Calculated properties

chalcopyrite copper indium sulfide [I-42d], +1% strain applied along the [100] axis / HSE06 hybrid DFT / theoretical energy band gap 1.2 eV; vs lab value: unstrained CuInS2 (chalcopyrite, I-42d): band gap 1.53 eV (single crystal, 300 K, spectroscopic ellipsometry)
Ga3Al5N7P [P3m1] / WC / theoretical energy band gap 0.0 eV
Ge4STe3 [R3m], -0.5% biaxial strain in the (0001) plane / HSE06 hybrid DFT / theoretical energy band gap 0.4 eV
BiAuCs2 [Cmcm], (100)-plane biaxial strain: +3%, cell clamped out of plane / HSE06 hybrid DFT / theoretical energy band gap 1.1 eV